{"compound": "magnesium cadmium tin phosphide MgCdSn2P4", "space_group": "No. 82", "method": "mBJ", "computed bandgap [eV]": 1.7}
{"compound": "β-indium(II) selenide", "experiment": "highest zone-centre phonon 227 cm⁻¹ (micro-Raman at room temperature)", "method": "PBEsol+D3(BJ)", "remark": "without LO-TO splitting", "highest Γ-point phonon frequency [cm⁻¹]": 238}
{"compound": "LaBa2SbO6", "space_group": "No. 148", "system": "+2% equibiaxial strain in (0001), other strain components zero", "method": "PBE", "nearest-neighbor distance averaged over all atoms [angstrom]": 2.244, "minimum first-shell coordination distance d_min of Ba [angstrom]": 2.841, "largest Ba–ligand distance in the first coordination shell [angstrom]": 2.841}
{"compound": "Cd4Hg4S7Se", "space_group": "Pm", "method": "HSE06", "computed bandgap [eV]": 1.1}
{"compound": "zirconium scandium indium carbide ZrScInC", "space_group": "No. 187", "system": "(10-10) in-plane biaxial strain of -2%", "method": "PBEsol", "density of states N(E) averaged over approximately EF ± 0.2 eV [states/eV per atom]": 0.596, "strain energy Es [meV atom⁻¹]": 11.00, "avg. in-plane stress (+ = tension) [GPa]": -4.973}
{"compound": "BiSc2F9", "space_group": "Cmmm", "system": "on the lattice of YSc2F9", "method": "HSE03", "computed Eg (direct) [eV]": 5.812}
{"compound": "chromium molybdenum carbide CrMoC", "space_group": "No. 156", "method": "SevenNet-l3i5 (machine-learned potential)", "mean atomic volume [Å³ per atom]": 11}
{"compound": "Os2RbO6 β-pyrochlore", "method": "r²SCAN+rVV10", "density of states N(E) averaged over approximately EF ± 0.4 eV [states/eV per atom]": 0.590}